Simulation summary

Crystal & Symmetry & System & measured & Functional & Remark & Result \\
\hline
monoclinic SiSeH$_{2}$ & Cm & constrained to the SiSH$_{2}$ lattice & - & optB88-vdW & - & lowest ω$_{opt}$(Γ) (< 0 if imaginary) 88.74 cm^-1 \\
rhombohedral Zn$_{2}$RbBO$_{3}$Br$_{2}$ & R32 & - & - & LDA & without LO-TO splitting & highest Γ-point phonon frequency 1269 cm^-1 \\
rhombohedral Ag$_{2}$MgSr & R$\bar{3}$m & - & - & PBEsol & without LO-TO splitting & highest Γ-point phonon frequency 253 cm^-1 \\
hexagonal Al$_{4}$SiC$_{4}$ & - & +3% strain applied along the [1$\bar{1}$00] axis & unstrained Al4SiC4 (P63mc): volume 11.20 Å³/atom (298 K, diffraction) & HSE06 & - & mean atomic volume 11.4 Å^3/atom \\
tetragonal NbCaNO$_{2}$ & P4mm & - & - & PBEsol & - & formation energy -2.33 eV per atom \\
tetragonal SrCs$_{2}$Cl$_{4}$ & I4/mmm & - & - & PET-OMat-S (machine-learned potential) & - & formation energy -2.37 eV per atom \\
Zr3N2 & R-3m & -1.2% uniaxial strain along [1-100] & - & rev-vdW-DF2 & - & density of electronic states g(E) within roughly 0.2 eV on either side of the Fermi level 0.497 states/eV per atom \\
YMgAl4 & F-43m & - & - & WC & - & formation energy -0.26 eV per atom \\
rhombohedral ZnBe$_{3}$S$_{3}$Se & R3m & - & - & HSE06 & - & calculated lowest direct bandgap 3.776 eV \\
tetragonal TaB$_{2}$ & I4$_{1}$/amd & - & TaB2 (P6/mmm): shear modulus 228 GPa (powder), Young's modulus 551 GPa (powder) & PBEsol & - & density of electronic states g(E) within roughly 0.2 eV on either side of the Fermi level 0.298 states/eV per atom; polycrystalline shear modulus in the Voigt-Reuss-Hill approximation 217.4 GPa; Young's modulus E in the Hill approximation 532.2 GPa; single-crystal elastic constant C11 555.7 GPa; single-crystal elastic constant C12 206.7 GPa; single-crystal elastic constant C13 179.3 GPa \\
orthorhombic CoGe$_{2}$ & Cmce & sheared by +3.6% between the [001] and [100] axes & - & PBEsol & without LO-TO splitting & highest Γ-point phonon frequency 300 cm^-1 \\
orthorhombic GeTe$_{2}$ & Fdd2 & (001) plane strained biaxially by -1.5% & GeTe2 (amorphous): optical gap 0.85 eV (film, as-deposited by vacuum evaporation, Tauc plot) & HSE06 & - & calculated energy band gap 1.32 eV \\
tetragonal GaHfSc$_{2}$ & P4/mmm & - & - & PBEsol & - & K$_{0}$ 85 GPa \\
3R-WS2 & R3m & -1.2% uniaxial strain along [1-100] & unstrained WS2 (3R, R3m): a = 3.16, c = 18.45 Å, density 7.73 g/cm³ & rev-vdW-DF2 & - & unit-cell parameter a 3.147 Å; c lattice constant 18.59 Å; volumetric mass density 7.689 g/cc; average distance from each atom to its closest neighbor 2.408 Å; minimum distance from S to its nearest neighbors 2.408 Å; maximum distance from S to its first-shell neighbors 2.418 Å \\
rhombohedral Zn$_{5}$S$_{4}$Te & R3m & at 4.5 GPa & - & HSE06 & - & lowest ω$_{opt}$(Γ) (< 0 if imaginary) 35.07 cm^-1 \\
tetragonal Zn$_{2}$CdMg$_{5}$O$_{8}$ & P4/mmm & at 10 GPa & - & HSE06 & - & unit-cell parameter a 3.006 Å; c lattice constant 16.89 Å; volumetric mass density 5.359 g/cc; average distance from each atom to its closest neighbor 2.054 Å; minimum distance from O to its nearest neighbors 2.019 Å; maximum distance from O to its first-shell neighbors 2.310 Å \\
rhombohedral Al$_{2}$InBAs$_{4}$ & R3m & - & - & r2SCAN & - & formation energy -0.22 eV per atom \\
BaNiSnSb & Cmcm & - & - & r2SCAN & - & volumetric mass density 6.877 g/cc; average distance from each atom to its closest neighbor 2.780 Å; unit-cell parameter a 4.820 Å; unit-cell parameter b 18.53 Å; c lattice constant 4.720 Å; average distance from the Ni site to its 5 nearest neighbors 2.614 Å \\
tetragonal AuBaGe$_{3}$ & I4mm & - & - & PBEsol & - & formation energy -0.53 eV per atom \\
BaAg2 & P6/mmm & - & - & rVV10 & - & density of electronic states g(E) within roughly 0.4 eV on either side of the Fermi level 0.441 states/eV per atom \\
rhombohedral AlSc$_{2}$K$_{3}$Sb$_{3}$H$_{3}$ & R3 & - & - & HSE06 & - & average electron effective mass 0.97 mₑ \\
MgCdSe2 & P-4m2 & - & - & HSEsol & - & calculated energy band gap 2.32 eV \\
Rb2ZnSiTe4 & I-42m & - & - & PBE0 & - & single-crystal elastic constant C33 57.14 GPa; single-crystal elastic constant C44 7.78 GPa; ν$_{VRH}$ 0.263; speed of sound (longitudinal, polycrystalline) 2.570 km/s; shear sound speed (polycrystalline) 1.458 km/s; θ$_{D}$ from the mean sound velocity 148.1 K \\
triclinic SnKSe$_{2}$S & P$\bar{1}$ & - & - & r2SCAN & - & average electronic part of the relative permittivity 5.441; isotropically averaged refractive index n(λ → ∞) 2.333 \\